Simulation summary

HfTiAg4Al2 (P-6m2); DFT (PBEsol); average volume per atom: 17 Å³/atom
SrCo2As2 (I4/mmm); HSE06 hybrid DFT (remark: doubtful: it relaxed to a cell whose proportions differ from the given one's by over 8%); average volume per atom: 18 Å³/atom
Ba3GeO5 (P-43m); r2SCAN meta-GGA; average volume per atom: 19 Å³/atom
Pt4GaGe (P4/mmm); r2SCAN meta-GGA; average volume per atom: 16 Å³/atom
Zn2Hg2STe3 (R3m); r2SCAN meta-GGA; average volume per atom: 29 Å³/atom
Ag6Ga (C2/m); HSE06 hybrid DFT; average volume per atom: 17 Å³/atom
rock-salt SrO (Fm-3m); PBEsol+D3(BJ); average volume per atom: 16 Å³/atom [experimental value: volume = 17.19 Å³/atom (298 K, diffraction)]
TaTiN2 (Pmc21); OFR2; average volume per atom: 12 Å³/atom
AgHg2AlTe4 (I-42m); DFT (PBEsol); average volume per atom: 32 Å³/atom
RaO2 (C2/m); r2SCAN meta-GGA; average volume per atom: 18 Å³/atom
Sr2Au2ZnSi5 (Amm2), +1% uniaxial strain along [100]; MACE-MPA-0 (machine-learned potential); average volume per atom: 20 Å³/atom
VTaCSe2 (P3m1), (11-20)-plane biaxial strain: +1.5%; rVV10; average volume per atom: 17 Å³/atom
TiNb5N3 (Cm); r2SCAN meta-GGA; average volume per atom: 13 Å³/atom
SrNb2Si2C (P4/mmm); MACE-MPA-0 (machine-learned potential); average volume per atom: 18 Å³/atom
AlNbO4 (F-43m); r²SCAN+D3(BJ)-ATM; average volume per atom: 24 Å³/atom
TiSiC2 (P6_3mc); PET-OMAD-S+D3(BJ) (machine-learned potential); average volume per atom: 11 Å³/atom